Computed values

trigonal VNb3C2P2 in P3m1, no. 156
functional: PET-MAD-S 1.6 (machine-learned potential)
Hill shear modulus: 131.0 GPa
polycrystalline Young's modulus (Hill): 326.6 GPa
single-crystal elastic constant C11: 341.3 GPa
single-crystal elastic constant C12: 129.5 GPa
single-crystal elastic constant C13: 150.8 GPa
single-crystal elastic constant C33: 397.9 GPa

FeB-type titanium monosilicide, -0.8% biaxial strain in the (100) plane
functional: r²SCAN
volume: 14.6 Å³ per atom

trigonal Li3LaBi2 in P-3m1, no. 164
functional: DFT-LDA
wavenumber of the lowest-lying optical phonon at the Brillouin zone centre (negative if imaginary): 65.46 1/cm

monoclinic InGaSTe2 in Cc, no. 9
functional: r²SCAN
density: 4.905 g/cm³
average nearest-neighbour interatomic distance: 2.436 angstrom
unit-cell parameter a: 12.62 angstrom
lattice parameter b: 7.226 angstrom
unit cell dimension c: 8.168 angstrom
conventional unit cell angle β: 120.9 °

rhombohedral AuGeAs in R3m, no. 160
functional: GGA-PBEsol
volume: 23.8 Å³ per atom

La4CuIn3 in Pmm2
functional: GGA-PBEsol
remark: without LO-TO splitting
top zone-centre optical mode: 169 1/cm

ω-niobium, +1.5% uniaxial strain along [1-100]
functional: PET-OMAD-S (machine-learned potential)
volume: 18.0 Å³ per atom
measured: unstrained Nb (Im-3m): volume = 17.98 Å³/atom (diffraction)

Hf2SiO in P63/mmc
functional: r²SCAN
unit-cell parameter a: 3.029 angstrom
unit cell dimension c: 14.60 angstrom
density: 11.49 g/cm³
average nearest-neighbour interatomic distance: 2.423 angstrom
shortest Si–neighbor distance in the first coordination shell: 2.763 angstrom
distance from silicon to the furthest atom in its first coordination sphere: 3.029 angstrom